First-principles data

We ran HSE06 hybrid DFT on ClPS2Sn4 (space group No. 5) and found that its theoretical least direct gap is 1.05 eV.

We ran HSE06 hybrid DFT on Ga8Se5Te7 (space group No. 1) and found that its theoretical least direct gap is 2.05 eV.

We ran PBE0 on Ga2O9Sc4 (space group No. 36) and found that its theoretical least direct gap is 6.11 eV, its density is 4.57 g/cm³ and its energy above competing phases is 41 meV/atom.

When vacancy-ordered double perovskite Br6Cs2Te is calculated with HSE06 hybrid DFT, the theoretical least direct gap is 2.81 eV.

We ran HSEsol on stannite Ag2CdGeSe4 and found that its theoretical least direct gap is 0.81 eV, its density is 5.81 g/cm³ and its energy above competing phases is 0 meV/atom.

When AlAs4Ca4Na (space group No. 8) is calculated with HSE06 hybrid DFT, the theoretical least direct gap is 1.58 eV, the density is 3.19 g/cm³ and the energy above competing phases is 99 meV/atom.

When LiZn4InN4 (space group C2) is calculated with HSE06 hybrid DFT, the theoretical least direct gap is 0.74 eV and the density is 6.05 g/cm³.

When I3NbTe (space group No. 13) is calculated with HSE06 hybrid DFT, the theoretical least direct gap is 1.27 eV.

When Be2InLiTe4 (space group No. 121) is calculated with HSE06 hybrid DFT, the theoretical least direct gap is 2.68 eV, the density is 4.99 g/cm³ and the energy above competing phases is 50 meV/atom.

When Fe3O6Sc (space group No. 206) is calculated with HSE06 hybrid DFT, the theoretical least direct gap is 3.37 eV.

When FrNb3O8 (space group P21/m) is calculated with HSE06 hybrid DFT, the theoretical least direct gap is 4.93 eV, the theoretical band gap with spin-orbit coupling is 4.90 eV, the density is 4.87 g/cm³ and the energy above competing phases is 42 meV/atom.

We ran r2SCAN meta-GGA on BaO3Te (space group No. 161) and found that its theoretical least direct gap is 3.69 eV. Measurements on BaO3Te (P21/m) find a smallest direct gap of 3.8 eV (powder, diffuse reflectance).

When Ag4Mn3O8 (space group R-3m) is calculated with r2SCAN+U, the theoretical least direct gap is 0.81 eV and the theoretical band gap with spin-orbit coupling is 0.68 eV.

When chalcopyrite Sb2SiZn is calculated with r2SCANh, the theoretical least direct gap is 1.43 eV, the theoretical band gap with spin-orbit coupling is 1.06 eV, the density is 5.12 g/cm³ and the energy above competing phases is 44 meV/atom.

When AlInSb2 (space group No. 122) is calculated with HSE06 hybrid DFT, the theoretical least direct gap is 1.26 eV, the density is 5.00 g/cm³ and the energy above competing phases is 2 meV/atom.

When LiO3V (space group No. 148) is calculated with HSE06 hybrid DFT, the theoretical least direct gap is 4.10 eV. When LiO3V (C2/c) is measured, the band gap is 3.1 eV (powder, 295 K, diffuse reflectance).